Compound, Space group, Method, Remark, Highest Γ-point phonon frequency [1/cm], experiment
mercury cadmium telluride (HgCd4Te5), "R3m, no. 160", r2SCAN+rVV10, without LO-TO splitting, 160, -
strontium metatantalate, "C2/m, no. 12", r2SCAN, without LO-TO splitting, 859, -
calcium iridium oxide (Ca4IrO6), "R-3c, no. 167", r2SCAN, without LO-TO splitting, 645, -
potassium cadmium trichloride, "Pnma, no. 62", r2SCAN+rVV10, without LO-TO splitting, 262, -
Na2O6SnTe, "P21/c, no. 14", r2SCAN, without LO-TO splitting, 806, -
barium rhodium hafnium oxide (Ba3Rh2HfO9), "P-3m1, no. 164", r2SCAN, without LO-TO splitting, 776, -
Sr2DyRuO6, P21/c, r2SCAN, without LO-TO splitting, 763, -
AgO6SbTe, "P-31c, no. 163", r2SCAN, without LO-TO splitting, 672, -
Cs2MnP2Se6, "P21/c, no. 14", r2SCAN+rVV10, without LO-TO splitting, 479, "highest zone-centre phonon = 481 cm⁻¹ (powder, far-infrared absorption in a CsI pellet)"
CrH2O10P3, "P21/c, no. 14", r2SCAN+U, without LO-TO splitting, 3490, -
KCa(CO3)F, P-6m2, r2SCAN, without LO-TO splitting, 1474, -
strontium aluminum ruthenium oxide (Sr2AlRuO6), "Fm-3m, no. 225", r2SCAN, without LO-TO splitting, 820, -